Compound; Symmetry; Theory; Volume [Å³/atom]; experimental value
HfTaFe4; P-3m1; r2SCAN; 14.0; -
CaZrN2; R-3m; r2SCAN; 13.3; -
Sc4Zr3O12; P-1; r2SCAN; 11.7; -
ZrTiC2; R-3m; r2SCAN; 11.6; -
ordered CdTe0.5Se0.5; P-4m2; r2SCAN+rVV10; 31.4; -
Ca2Co2Rh3B4; Fmmm; r2SCAN; 12.9; -
Rb2Mg(H2P2O7)2·2H2O; P-1; r2SCAN+rVV10; 11.5; -
Fe2NiB; Pnma; r2SCAN; 9.8; -
Y2NICl2; C2/m; r2SCAN+rVV10; 27.3; -
NiAlW2O8; P2; r2SCAN+U; 10.4; -
monoclinic Mg2B2O5; -; r2SCAN; 9.5; volume 9.51 Å³/atom (diffraction)
K2GeTe4; P21/c; r2SCAN+rVV10; 36.7; volume 37.42 Å³/atom (diffraction)
NbGaGe; Cmcm; r2SCAN; 16.3; -
FeSi2; Fm-3m; r2SCAN; 12.9; FeSi2 (P4/mmm): volume 12.88 Å³/atom (diffraction)
Fe2O3; Ia-3; r2SCAN; 10.3; Fe2O3 (R-3c): volume 10.09 Å³/atom (diffraction)
Li4ZnN2; R-3m; r2SCAN; 10.2; -